Calculated properties

With SevenNet-0 (machine-learned potential), we obtain for BaO [No. 216] a volume of 28.0 Å³ per atom. Calculations on Sc2ZrIn [P4/mmm] with PBEsol yield a volume of 22.3 Å³ per atom. Calculations on Cu2GaScS4 [No. 121] with MACE-MPA-0 (machine-learned potential) yield a volume of 20.3 Å³ per atom. With optB86b-vdW, we obtain for CaCo2BP [I4mm] a volume of 13.2 Å³ per atom. Calculations on Mg4ZnSe5 [No. 160] with r2SCAN yield a volume of 25.6 Å³ per atom. With PBEsol, we obtain for geikielite (MgTiO3) [R-3] (-4.5% uniaxial strain along [0001]) a volume of 9.9 Å³ per atom. In experiments on unstrained MgTiO3 (R-3), the volume is 10.26 Å³/atom (diffraction). With HSE06, we obtain for In4HgSeTe2 [No. 10] (external pressure of 1 GPa) a volume of 27.7 Å³ per atom. Calculations on Li2HgSnSSe3 [Cm] with PBEsol yield a volume of 24.7 Å³ per atom. With EAM (force field), we obtain for Fe2Co3 [No. 139] a volume of 11.3 Å³ per atom. With HSE06, we obtain for L12 Cu3Al [Pm-3m] a volume of 12.5 Å³ per atom. Calculations on Ge3C [No. 166] with PET-OMat-S (machine-learned potential) yield a volume of 17.7 Å³ per atom. With PBEsol+D3, we obtain for Li2MgSnSe2Te2 [C2] a volume of 27.6 Å³ per atom. With r2SCAN, we obtain for Sn3Si2Ge4C3 [Cm] a volume of 18.8 Å³ per atom. With MACE-MPA-0 (machine-learned potential), we obtain for Sr2ScTaO6 [I4/m] a volume of 13.5 Å³ per atom. With HISS, we obtain for LaFe2SiP [No. 107] a volume of 15.4 Å³ per atom. Calculations on Ba2ScBiO6 [No. 225] with rMS-RPBEl yield a volume of 15.3 Å³ per atom. Calculations on tetragonal perovskite KNbO3 with r²SCAN+D3(BJ)-ATM yield a volume of 12.9 Å³ per atom. Experimentally, KNbO3 (P4mm) has a volume of 12.98 Å³/atom (diffraction). Calculations on Mg2ZrTiO6 [No. 12] with rigid-ion Morse (force field) yield a volume of 11.1 Å³ per atom. With PBEsol, we obtain for Ir3In2Al [No. 123] ((001) plane strained biaxially by +3.6%) a volume of 15.9 Å³ per atom. Calculations on Pd2AuCu2 [No. 12] with EAM (force field) yield a volume of 14.2 Å³ per atom. With HSE06, we obtain for Sr2PtH4 [No. 139] ((001) plane strained biaxially by +1%) a volume of 15.0 Å³ per atom. Calculations on HfSeTe [No. 156] (external pressure of 4.5 GPa) with optB88-vdW yield a volume of 25.8 Å³ per atom. With optPBE-vdW, we obtain for TiTe3 [No. 11] a volume of 28.5 Å³ per atom. Calculations on In3Al3NP5 [No. 156] (external pressure of 1.5 GPa) with GFN1-xTB (tight binding) yield a volume of 21.9 Å³ per atom. With rigid-ion Morse (force field), we obtain for periclase (MgO) ([111] axis strained uniaxially by +1%) a volume of 9.6 Å³ per atom. In the lab, unstrained MgO (Fm-3m) shows a volume of 9.34 Å³/atom (diffraction). With r2SCAN, we obtain for PbCd2S2Se [No. 36] a volume of 29.2 Å³ per atom. Calculations on CaAl2C2 [No. 164] ((0001) plane strained biaxially by -2.4%) with MACE-MPA-0 (machine-learned potential) yield a volume of 12.6 Å³ per atom. With PBEsol, we obtain for NaRhSe2 [No. 166] a volume of 20.1 Å³ per atom. Calculations on Ta4AlC2As [No. 187] with r2SCAN yield a volume of 14.3 Å³ per atom. With PET-OMAD-S (machine-learned potential), we obtain for CuAg2C3N3S3 [No. 8] a volume of 19.8 Å³ per atom. Calculations on KLaGe2O6 [No. 44] with r2SCAN yield a volume of 11.0 Å³ per atom. Calculations on Cs2MgH4 [I4/mmm] (+1.6% uniaxial strain along [100]) with HSE06 yield a volume of 19.9 Å³ per atom. As measured, unstrained Cs2MgH4 (Pnma) has a volume of 23.59 Å³/atom (diffraction).